DFT results

When tetragonal NbIrGa5 (P4/mmm, tetragonal) is calculated with LAK, the cell volume per atom is 17.0 A^3/atom. When monoclinic ordered Sr0.5Ca0.5Mn4As2 (P2/m, monoclinic) is calculated with PBEsol (remark: doubtful), the cell volume per atom is 15.3 A^3/atom. When tetragonal TiAu4 (I4/m, tetragonal) (+0.5% [100] uniaxial strain) is calculated with HISS, the cell volume per atom is 16.8 A^3/atom. When orthorhombic MgSnCSe (Pmm2, orthorhombic) is calculated with MACE-MPA-0 (machine-learned potential), the cell volume per atom is 20.6 A^3/atom. We ran r2SCAN on Y3NiZn2Al3 (P-62m) (-1% uniaxial strain along [0001]) and found that its cell volume per atom is 19.5 A^3/atom. In experiments on LaP (Fm-3m), the volume is 27.18 Å³/atom (diffraction). We ran MS-B86bl on rock-salt LaP (Fm-3m) and found that its cell volume per atom is 27.9 A^3/atom. As measured, BiAgSe2 (R-3m) has a volume of 24.77 Å³/atom (diffraction). We ran PBEsol on tetragonal BiAgSe2 (P-42_1m, tetragonal) and found that its cell volume per atom is 25.9 A^3/atom. When Mo3InO9 (P6mm) (+3.6% uniaxial strain along [0001]) is calculated with r2SCAN, the cell volume per atom is 14.7 A^3/atom. We ran PBEsol on tetragonal Ru3CoNiAl5 (P4mm, tetragonal) (at p = 4 GPa) and found that its cell volume per atom is 12.3 A^3/atom. We ran r2SCAN on orthorhombic ordered Cd0.2Hg0.8Se0.2Te0.8 (Imm2, orthorhombic) and found that its cell volume per atom is 34.1 A^3/atom. When orthorhombic ordered Mg0.25Cd0.75S0.75Se0.25 (Pmmm, orthorhombic) is calculated with MACE-MPA-0 (machine-learned potential), the cell volume per atom is 20.9 A^3/atom. When unstrained Ag3In (Pm-3m) is measured, the volume is 17.79 Å³/atom (diffraction). When Ag3In (I4/mmm) (-1.6% uniaxial strain along [001]) is calculated with mBEEF, the cell volume per atom is 18.3 A^3/atom. As measured, NaHF2 (R-3m) has a volume of 11.98 Å³/atom (diffraction). We ran HSE06 on rhombohedral sodium acid fluoride (R-3m, rhombohedral) and found that its cell volume per atom is 12.0 A^3/atom. We ran HISS on monoclinic SrRh2SiGe (Cm, monoclinic) and found that its cell volume per atom is 18.2 A^3/atom. We ran PBEsol on triclinic NiS2O7 (P-1, triclinic) and found that its cell volume per atom is 12.9 A^3/atom. When C10H8I2N2Pt (C2/c) is measured, the volume is 13.24 Å³/atom (295 K, diffraction). We ran rVV10 on monoclinic C10H8I2N2Pt (C2/c, monoclinic) and found that its cell volume per atom is 12.8 A^3/atom.